First-principles data

Formula & Space group & Case & Method & Result & measured \\
\hline
CeRhCu intermetallic & Pnma & - & the Hubbard-I limit (on PBEsol, with multiplets scaled to measurement) & f ion's valence in the Hubbard-I limit 3; energy to bring an electron from the filled bands into the f shell, in the Hubbard-I limit 4.4 eV & - \\
LuScO3 & R-3 & - & r²SCAN & volume 12.6 Å³/atom & - \\
TaMnCo2As2 & P21/m & - & PBE & largest atomic moment 3.03 μB; magnetisation 0.00 T; size of the spin polarisation at Fermi level 0.0 %; lead of parallel spins over the best other order -24 meV per magnetic atom & - \\
manganese vanadium bromide (Mn2VBr6) & P2/m & - & r2SCAN+rVV10 & lead of parallel spins over the best other order -14 meV per magnetic atom & - \\
manganese iron oxide (MnFeO4) & Pmn2_1 & - & r2SCAN+U & magnetic moment 0.00 μB/atom & - \\
sodium vanadium chloride (NaVCl3) & P312 & - & r2SCAN+U & largest atomic moment 2.52 μB; magnetisation 0.00 T; lead of parallel spins over the best other order -13.1 meV per magnetic atom & - \\
lithium copper arsenide (Li2CuAs) & P6_3/mmc & - & r²SCAN & magnetic moment 0.00 μB/atom & - \\
1T-manganese disulfide & - & - & r²SCAN & calculated band gap 0.44 eV & MnS2 (Pa-3): band gap = 2.0 eV (approximate value quoted from Zhou et al.) \\
strontium magnesium iridium oxide (Sr2MgIrO6) & I4/m & - & HSE06 & calculated band gap 1.55 eV & - \\
Sr2LuPaO6 & P21/c & - & r²SCAN & density 7.51 g/cm³; energy above competing phases 64 meV/atom; cohesive energy 6.72 eV/atom & - \\
Rb9Mn2Sb2Cl7 & I4/mmm & - & r2SCAN+rVV10 & volume 34.4 Å³/atom & - \\
IrBC4N4 & C2/m & treated as non-magnetic & r²SCAN & formation energy 0.06 eV/atom & - \\